formula & space group & method & result & experiment \\
\hline
rock-salt NiO & - & B3LYP & computed minimum direct energy gap 4.78 eV & NiO (R-3m): band gap 4.0 eV (powder, O K-edge x-ray emission and absorption) \\
α-quartz GeO$_2$ & - & revPBE+D3 & V/N 13.6 Å3/atom & volume 13.53 Å³/atom (diffraction) \\
ZnAl2O4 spinel & Fd-3m & BLYP & incompressibility 180 GPa & bulk modulus 201.7 GPa (gahnite, powder, isothermal, third-order Birch-Murnaghan, unusually high K' = 7.62) \\
ErSi & Cmcm & HSEsol & V/N 20.3 Å3/atom & volume 20.52 Å³/atom (diffraction) \\
Cr$_2$Ca$_3$Si$_3$O$_{12}$ garnet & - & optB88-vdW & V/N 10.9 Å3/atom & volume 10.79 Å³/atom (diffraction) \\
CsTa3O6(SeO3)2 & No. 164 & HSE06 & V/N 16.1 Å3/atom & volume 15.47 Å³/atom (293 K, diffraction) \\
CuBaSeF & P4/nmm, No. 129 & revPBE & a 4.301 angstrom; c 9.338 angstrom & a = 4.239, c = 9.122 Å \\
L21 InZrPd$_2$ & - & HSE06+D3 & V/N 16.9 Å3/atom & - \\